Computed values

r2SCAN+rVV10 predicts that Tl3PO4 (P63) has an atomic volume of 19 A^3/atom.
r2SCAN+rVV10 gives cinnabar-type HgSe (P3221) an atomic volume of 26 A^3/atom. In experiments on HgSe (F-43m), the volume is 28.15 Å³/atom (diffraction).
r2SCAN+rVV10 gives rock-salt LaO (Fm-3m) an atomic volume of 17 A^3/atom.
r2SCAN meta-GGA gives Co3AlSi5 (Imm2) an atomic volume of 13 A^3/atom.
r2SCAN meta-GGA predicts that MgZn2O3 (Imm2) has an atomic volume of 12 A^3/atom.
r2SCAN meta-GGA predicts that Ti6Al2C (P-3m1) has an atomic volume of 15 A^3/atom.
r2SCAN meta-GGA gives chalcopyrite CuBS2 an atomic volume of 14 A^3/atom.
r2SCAN meta-GGA predicts that LiGdCuTe4 (Pmm2) has an atomic volume of 28 A^3/atom.